V4Rh4ZnIn3 (I4mm) by PBEsol -> Γ-point frequency of the computational cell's topmost phonon branch 323.7 1/cm
tetragonal CdLaYZn (P4mm) by r²SCAN -> V/N 26.2 A^3/atom
trigonal CLa$_2$N$_2$O$_2$ (P$\bar{3}$m1) by PBEsol -> total (electronic + ionic) dielectric constant 13.4
hexagonal As$_2$BTi$_6$ (P$\bar{6}$2m) by PBEsol (remark: without LO-TO splitting) -> top zone-centre optical mode 605 1/cm
rhombohedral SiSn (R$\bar{3}$m), +0.5% [0001] uniaxial strain by GFN1-xTB (tight binding) -> V/N 26.5 A^3/atom
orthorhombic Ba$_3$SeTe$_2$ (Immm) by rev-vdW-DF2 (remark: doubtful) -> electron effective mass m* 0.33 m0
Li2O (Fm-3m), +1.6% uniaxial strain along [110] by PET-OMAD-S (machine-learned potential) -> V/N 8.1 A^3/atom; vs observed: unstrained Li2O (Fm-3m): volume = 8.26 Å³/atom (diffraction)
monoclinic Cl$_4$LaSe$_4$Th (C2) by r2SCAN+D3(BJ) -> V/N 29.5 A^3/atom
BaIn2SnO6 (R3) by r²SCAN -> D$_{calc}$ 6.855 g/cm3, average nearest-neighbor distance 2.155 angstrom, unit cell dimension a 5.683 angstrom, cell parameter along the c axis 15.11 angstrom, mean distance between the barium site and the 6 closest atoms 2.736 angstrom
ScIn2GaN4 (C2/m), -1.5% biaxial strain in the (010) plane by r2SCAN+D3(BJ) -> ⟨ε$_∞$⟩ 8.446, long-wavelength refractive index n$_∞$ averaged over polarisation directions 2.906
orthorhombic GeSc$_3$Se$_2$ (Immm), -1.5% [100] uniaxial strain by MACE-MPA-0 (machine-learned potential) (remark: without LO-TO splitting) -> top zone-centre optical mode 230 1/cm
LaNiGe2 (R-3m) by r2SCAN+rVV10 -> V/N 19.3 A^3/atom